Q: What does r²SCAN+rVV10 give for Na2PtC2 (space group P-3m1)?
A: The magnetization M is 0.0 μB per atom.

Experiment gives ThSi2 (I41/amd) a volume of 20.35 Å³/atom (diffraction).
Q: What does DFT (PBE) give for ThSi2 (space group I41/amd)?
A: The cell volume per atom is 21 Å3/atom.

Q: What does r²SCAN+rVV10 give for LaSrSbTe (space group No. 123) (face: (0 0 1))?
A: The area fraction of {001} facets in the Wulff shape is 34 %.

Task: estimate the r2SCAN meta-GGA result for Be3ZrTe5 (space group P3m1).
Answer: cell volume per atom 25 Å3/atom